PBE gives orthorhombic ordered AlAs0.6Sb0.4 (No. 44) (on the lattice of Ga5As3Sb2) an avg. NN distance rNN of 2.524 Å and an average of the 4 shortest interatomic distances from the Al site of 2.573 Å.
r2SCAN+D3(BJ) predicts that rock-salt InTe (remark: without LO-TO splitting) has a highest phonon wavenumber at q = 0 (without LO–TO splitting) of 89 cm⁻¹.
PBE predicts that cubic MoNiSi (No. 216) has a cell volume per atom of 14.7 Å3/atom.
PET-OMAD-S (machine-learned potential) gives Ruddlesden-Popper Sr2SnO4 (I4/mmm) (-0.8% biaxial strain in the (110) plane) a cell volume per atom of 14.6 Å3/atom.
PBE gives tetragonal Sc2InGaN4 (No. 139) (+3% biaxial strain in the (001) plane, other dimensions held) an E(ε) − E(0) of 23.76 meV/atom and an average of the two in-plane principal stresses (tension taken as positive) of 10.45 GPa.
PBE predicts that AgAu2 (Cmcm) has a lattice parameter along the a axis of 4.173 Å, a b lattice parameter of 12.37 Å, a lattice constant c of 4.158 Å, a calculated density of 15.54 g/cm^3, an avg. NN distance rNN of 2.923 Å and a shortest bond length from Ag to its first coordination sphere of 2.927 Å.
PBE+D3 gives a two-dimensional crystal of ordered GaSe0.5S0.5 a computed energy band gap of 2.12 eV.
Measurements on CdS (cubic, F-43m) at ambient pressure find a band gap of 2.48 eV. RPBE predicts that CdS (P63mc) (at 1.5 GPa) has a computed energy band gap of 1.23 eV.
PET-MAD-S 1.6 (machine-learned potential) gives AlInGa2Sb4 (P-4m2) (-1.5% biaxial strain in the (100) plane) a cell volume per atom of 29.9 Å3/atom.
rVV10 predicts that B2NSb (Amm2) has a computed energy band gap of 0.00 eV.
LAK predicts that hexagonal ordered MnS0.5Se0.5 (No. 187) (+2% uniaxial strain along [1-100], other dimensions held) has a magnetic moment per atom of 0.00 μB/atom.
EAM (force field) predicts that rhombohedral Pt3NiAl4 (No. 146) has a cell volume per atom of 14.8 Å3/atom.
In the lab, unstrained CdSnO3 (Pnma) shows an optical gap of 3.0 eV (at an unstated temperature). HSE06@PBE predicts that rhombohedral CdSnO3 (No. 155) (+0.75% uniaxial strain along [1-100]) has a computed minimum vertical band gap of 2.114 eV.
B3LYP predicts that Pb4S3Se (Pm) has a computed minimum vertical band gap of 1.365 eV.
PBE gives orthorhombic NbWO4 (No. 65) (+1.6% biaxial strain in the (001) plane) (remark: doubtful: the average over energy may be far from the value at the Fermi level itself, and can even change the other way) a DOS within ~0.2 eV of EF of 0.508 states/eV per atom.
As measured, HfO2 (Fm-3m) has a volume of 11.15 Å³/atom (diffraction). r2SCAN predicts that fluorite HfO2 has a cell volume per atom of 10.6 Å3/atom.
MACE-MPA-0 (machine-learned potential) gives 6H-SiC (+1% biaxial strain in the (0001) plane) an E(ε) − E(0) of 3.736 meV/atom and an average of the two in-plane principal stresses (tension taken as positive) of 5.586 GPa.
PBE gives monoclinic Mn3Ni3Sn2 (No. 6) (-2.4% uniaxial strain along [100]) a distance from manganese to the furthest atom in its first coordination sphere of 2.971 Å and an avg. transverse strain εT of 0.702 %.
PBEsol predicts that monoclinic EuScMn4P4 (No. 10) (+2.4% uniaxial strain along [010]) has a distance from phosphorus to the furthest atom in its first coordination sphere of 2.297 Å and an avg. transverse strain εT of -0.822 %.
CHGNet 0.3.0 (machine-learned potential) gives NaBaHfBiO6 (F-43m) (-2.25% uniaxial strain along [110]) an E(ε) − E(0) of 1.244 meV/atom and a σ (uniaxial, tension positive) of -2.926 GPa.
vdW-DF-C09 gives rhombohedral Ti2RuFeO6 (No. 146) (remark: doubtful: it includes the strain energy of another functional's geometry) an E_form of -2.49 eV per atom.
PBEsol gives a two-dimensional crystal of W2MoS3Se3 (+2% biaxial strain in its plane) a computed energy band gap of 1.22 eV.
r2SCAN predicts that orthorhombic Fe2PtPd (No. 65) (at 8 GPa) has a DOS within ~0.2 eV of EF of 0.559 states/eV per atom, an average Fermi velocity of 4.982 10⁵ m/s, a spin polarization ratio near the Fermi energy of -48.62 % and a highest spin moment of any atom of 3.122 Bohr magnetons.
PBE predicts that a sheet of PdPtSe2S2 (+1.5% uniaxial strain along a shortest lattice vector) has an EA of 4.32 eV.
PET-MAD-S 1.6 (machine-learned potential) gives orthorhombic ZrVSi2 (No. 47) a lowest ω_opt(Γ) (< 0 if imaginary) of -149.1 cm⁻¹.
r2SCAN gives rhombohedral SrNi3VO8 (No. 166) a magnetic moment per atom of 0.23 μB/atom.
PET-MAD-S 1.6+D3(BJ) (machine-learned potential) gives trigonal In3GaTeSe3 (No. 156) (+2% uniaxial strain along [0001]) a cell volume per atom of 30.1 Å3/atom.
PBEsol gives rhombohedral BiRuO3 (No. 160) an E_form of -0.89 eV per atom.
PBE0@PBE predicts that InAl2P3 (I-4m2) (on the lattice of InAl2As3) has a computed energy band gap of 2.76 eV.
PBEsol predicts that monoclinic CsKGe2Br6 (No. 6) (-3% uniaxial strain along [100]) (remark: doubtful) has an orientationally averaged effective hole mass (harmonic average) of 1.609 m_0.
r2SCAN gives InCu7O4 (C2/m) (remark: without LO-TO splitting) a highest phonon wavenumber at q = 0 (without LO–TO splitting) of 657 cm⁻¹.
PW91 predicts that rhombohedral Co3RuGeSi3 (No. 146) (remark: doubtful: it includes the strain energy of another functional's geometry) has an E_form of -0.42 eV per atom.